Computed values

Compound	Symmetry	Case	measured	Theory	Volume per atom [Å^3/atom]
Ta3WCo2	No. 42	-0.75% biaxial strain in the (001) plane	-	GGA-PBEsol	15
NiGe	No. 129	-3% biaxial strain in the (110) plane	unstrained NiGe (Pnma): volume 13.40 Å³/atom (diffraction)	r²SCAN	12
Pt4AgTiCu4	Pmmm	-	-	r²SCAN	14
InBi	No. 129	-	volume 29.88 Å³/atom (diffraction)	GGA-PBEsol	29
LaYCo	No. 71	-0.8% uniaxial strain along [100]	-	GGA-PBEsol	25
Ni3Ge	No. 194	+1.2% uniaxial strain along [1-100]	-	PET-OMat-S (machine-learned potential)	11
Cs3SeO4H	No. 215	-	-	r²SCAN	25
IrTeCl	No. 156	-	-	rev-vdW-DF2	24
ScTeSe	No. 8	-	-	r²SCAN	25
ScTiCu4GaAl	No. 123	-	-	AM05	14
Lu2InSn3O6	C2/m	-3% biaxial strain in the (010) plane	-	GGA-PBEsol	16
MnTiF6	No. 148	-	-	r²SCAN	14
FrAuS	Cmcm	-	-	r²SCAN+D3(BJ)-ATM	38
In4Si3GeO14	P1	-	-	MACE-MPA-0+D3(BJ) (machine-learned potential)	12
PbSnTeSe	No. 11	-	-	PET-OMAD-S (machine-learned potential)	30
VCrNi8	No. 83	-	-	mBEEF	11